Calculated properties

Crystal	Symmetry	Functional	Result	observed
PdTa₂	P4/nmm, #129	GGA-PBEsol	bulk modulus B 217 GPa	-
ordered Sc₀.₅Al₀.₅N	P4/nmm, #129	GLLB-SC	calculated VBM–CBM gap 1.6 eV	-
Al2Se5	I4/m	HSE	calculated VBM–CBM gap 2.4 eV	-
Mn2As	P4/nmm	optB88-vdW+SOC	density of states within about 0.2 eV of the Fermi energy 1.029 states/eV per atom; maximum site-projected spin moment 3.393 μB; largest absolute orbital contribution to an atom's magnetic moment 0.022 μB	ordered moment = 3.5 μB (for Mn, neutron powder diffraction)